First-principles data

Calculations on anatase TiO2 (I41/amd) (-2.4% uniaxial strain along [001]) with PBEsol yield a volume of 11 Å3/atom. Experiment gives unstrained TiO2 (I41/amd) a volume of 11.35 Å³/atom (298 K, diffraction).
With PET-OMat-S (machine-learned potential), we obtain for YScB2N4 (P2/m) a volume of 10 Å3/atom.
With GFN1-xTB (tight binding), we obtain for CdBi4Te7 (P-3m1) a volume of 30 Å3/atom.
With PBEsol, we obtain for Hf2TiGeO8 (Cm) a volume of 13 Å3/atom.